DFT results

Cu(SCN)2 (space group P-1, #2) was studied in HSE06, where its theoretical smallest direct gap equals 2.27 eV. In the lab, it shows a band gap of 1.3 eV (triclinic chain structure, powder, diffuse reflectance).